Q: What does PET-OMat-S (machine-learned potential) give for Hg<sub>2</sub>As<sub>3</sub>I (C2/c)?
A: The cell volume per atom is 29 Å³ per atom.

Q: What does GGA-PBE give for SiGe<sub>2</sub>P<sub>4</sub> (P2<sub>1</sub>/m)?
A: The cell volume per atom is 23 Å³ per atom.

Q: What does DFT-LDA give for PdTa<sub>2</sub>N<sub>3</sub>Br<sub>3</sub> (Cm)?
A: The cell volume per atom is 17 Å³ per atom.

Q: What does SevenNet-l3i5 (machine-learned potential) give for MgF<sub>2</sub> (Pa-3)?
A: The cell volume per atom is 10 Å³ per atom.
When MgF2 (P42/mnm) is measured, the volume is 10.87 Å³/atom (diffraction).

Task: estimate the GGA-PBE result for TiO2 (Pnma).
Answer: cell volume per atom 17 Å³ per atom
Measurements on TiO2 (P42/mnm) find a volume of 10.41 Å³/atom (diffraction).

Task: estimate the PBE+D3(BJ) result for Pt3Te5Se (R3).
Answer: cell volume per atom 23 Å³ per atom

Task: estimate the GFN1-xTB (tight binding) result for SnGe<sub>3</sub> (P-4m2).
Answer: cell volume per atom 26 Å³ per atom

Task: estimate the PET-MAD-S 1.6 (machine-learned potential) result for HfGeSi<sub>4</sub>N<sub>8</sub> (P1).
Answer: cell volume per atom 11 Å³ per atom

Q: What does GGA-PBE give for In<sub>4</sub>Al<sub>4</sub>P<sub>4</sub>Sb<sub>3</sub>As (R3m)?
A: The cell volume per atom is 27 Å³ per atom.

Task: estimate the GGA-PBEsol result for CsPbIClBr (Pmmm).
Answer: cell volume per atom 41 Å³ per atom

Q: What does PET-OMAD-S (machine-learned potential) give for TaNbMo<sub>2</sub>As<sub>8</sub> (Cm)?
A: The cell volume per atom is 17 Å³ per atom.

Task: estimate the GGA-PBEsol result for HfO2 (P42/nmc).
Answer: cell volume per atom 11 Å³ per atom
In experiments on HfO2 (P21/c), the volume is 11.53 Å³/atom (diffraction).

Q: What does DFT-LDA give for NiAs-type NiBi?
A: The cell volume per atom is 19 Å³ per atom.

Task: estimate the GGA-PBEsol result for Pb<sub>2</sub>SnSTe<sub>2</sub> (Cm).
Answer: cell volume per atom 30 Å³ per atom

Task: estimate the PET-OMAD-S (machine-learned potential) result for Pd2SiGe (P21) (remark: doubtful: it relaxed to a cell whose proportions differ from the given one's by over 8%).
Answer: cell volume per atom 15 Å³ per atom

Q: What does PBE+D3(BJ) give for MoReSe<sub>4</sub> (C2/m)?
A: The cell volume per atom is 19 Å³ per atom.

Task: estimate the PET-OMAD-S+D3(BJ) (machine-learned potential) result for monoclinic InSe (C2/m) (remark: doubtful: it relaxed to a cell whose proportions differ from the given one's by over 8%).
Answer: cell volume per atom 24 Å³ per atom

Q: What does GGA-PBEsol give for Cd<sub>4</sub>HgTe<sub>2</sub>Se<sub>3</sub> (Cm)?
A: The cell volume per atom is 31 Å³ per atom.

Q: What does PET-OMat-S (machine-learned potential) give for Pb<sub>5</sub>S<sub>4</sub>Te (P-1)?
A: The cell volume per atom is 29 Å³ per atom.

Task: estimate the PET-OMat-S+D3(BJ) (machine-learned potential) result for Cs<sub>2</sub>SnPbBr<sub>6</sub> (P4/mmm).
Answer: cell volume per atom 41 Å³ per atom

Task: estimate the r²SCAN result for zinc-blende SiGe.
Answer: cell volume per atom 21 Å³ per atom

Q: What does PET-OMat-S (machine-learned potential) give for ilmenite CdTiO<sub>3</sub>?
A: The cell volume per atom is 12 Å³ per atom.
In the lab, it shows a volume of 11.85 Å³/atom (diffraction).

Task: estimate the PET-OMat-S (machine-learned potential) result for BaSn (Cmcm).
Answer: cell volume per atom 41 Å³ per atom
When it is measured, the volume is 38.53 Å³/atom (diffraction).

Q: What does EAM (force field) give for FeCo<sub>2</sub>Pt<sub>3</sub> (P4/mmm)?
A: The cell volume per atom is 13 Å³ per atom.